La3IrPt2 (100) (space group C2/m, #12), 20.6 Å film; DFT (PBEsol); γ_surf: 1.11 J m⁻²
YSc2N3 (100) (space group P2_1/m, #11), 5.6 Å film; mTASK; EA: 0.52 eV
Zn8S3Se3Te2 (space group P3m1), neutral Se-on-Te antisite (site 1 of 2), 48-atom cell, from the pure elements; PET-OMat-S (machine-learned potential); E_form: -0.73 eV
Y2Au3Zn4Al (space group P-4m2, #115); r2SCAN meta-GGA; a-axis length: 3.993 Å; lattice constant c: 11.81 Å
K3RbLi4Te4 (space group I4mm); DFT (PBEsol); static dielectric constant κ: 8.6
Co2PtNi3 (space group C2/m, #12), neutral Pt antisite on the Co site (Pt(Co)) (next to 6 Co and 6 Ni), 36-atom cell; DFT (PBEsol); mean density of states in a window of roughly ±0.4 eV centred on EF: 1.238 states/eV per atom; spin polarisation in the vicinity of the Fermi level: -58.69 %; net μ_spin per cell: 33.47 Bohr magnetons; max. atomic spin moment ms: 1.834 Bohr magnetons
Sc4ZnC2Bi (space group P-6m2, #187), Hf at the Sc position (Hf(Sc)) (site 2 of 2), 1 in 16; PET-MAD-S 1.6 (machine-learned potential); substitution energy: -0.44 eV
NaAg2PS4 (space group I-42m, #121), neutral Ag antisite on the Na site (Ag(Na)), 32-atom cell, from the pure elements; DFT (PBEsol); E_form: 2.42 eV
Ba2CoZnN (space group P4/mmm, #123), Ir at the Co position (Ir(Co)), 1 in 6; r2SCAN meta-GGA; a-axis length: 5.800 Å; lattice constant c: 3.563 Å; average distance from the dopant site to its 2 nearest neighbors: 1.907 Å; relative change in mean atomic volume: 1.294 %
CaMgZnGe2 (space group F222, #22); PET-OMAD-S (machine-learned potential); average volume per atom: 20.1 Å³/atom
BaZnSn (space group P6_3/mmc, #194); r2SCAN meta-GGA; average volume per atom: 31.7 Å³/atom [experimental value: volume 31.37 Å³/atom (diffraction)]
LaLu2AlO6 (110) (space group Pmn2_1, #31), 9.3 Å film; mBEEF (remark: doubtful: it includes the strain energy of another functional's geometry); γ_surf: 0.61 J m⁻²
Rh4Sn3Sb (space group Pm, #6), neutral missing Sb atom (v(Sb)), 32-atom cell, from the pure elements; DFT (PBEsol); E_form: 3.94 eV
Ba2ZrTiO6 (space group P4mm, #99), neutral Zr self-interstitial (Zr(i)), 30-atom cell; r2SCAN meta-GGA; net μ_spin per cell: 2 Bohr magnetons
Cu2HgSiSeSTe2 (space group Cm, #8); HSE06 hybrid DFT; ΔH_mix relative to Cu2HgSiS2Te2 (Fmm2) and Cu2HgSiSe2Te2 (Fmm2): -2.375 meV atom⁻¹
wurtzite-stannite copper zinc germanium sulfide (space group Pmn2_1, #31); rVV10 (remark: doubtful: it includes the strain energy of another functional's geometry); formation enthalpy: -0.55 eV/atom
Ca2MnBr6 (space group P-31m), neutral Ca interstitial, 27-atom cell; r2SCAN meta-GGA; net μ_spin per cell: 13 Bohr magnetons; max. atomic spin moment ms: 4.602 Bohr magnetons
Co3Pt2Cu3 (space group Pmmm); r2SCAN+rVV10; mean density of states in a window of roughly ±0.4 eV centred on EF: 0.510 states/eV per atom; spin polarisation in the vicinity of the Fermi level: -53.52 %; max. atomic spin moment ms: 2.131 Bohr magnetons
Ta2NiAl3 (space group R-3m, #166); BEEF-vdW; average volume per atom: 14.9 Å³/atom
Ta2VMo3 (space group P4/mmm), (101) surface, 11.9 Å film; r2SCAN meta-GGA; γ_surf: 3.25 J m⁻²
MgHgZn2Te4 (space group P3m1, #156); SCAN+rVV10; effective mass of electrons: 0.07 m₀
KInS (001) (space group Cmcm, #63), 15.0 Å film; DFT-LDA; EA: 3.11 eV
Cs5CuSb2 (space group R-3m), (10-10) surface, 9.2 Å film; HSEsol (remark: doubtful: the k-mesh, or the interpolation on it, may be too coarse); EA: 1.39 eV
Sn5S8Se2 (space group C2/m, #12), 2D sheet, 1 layer; r2SCAN+D3(BJ)-ATM; E_vac − E_VBM: 6.52 eV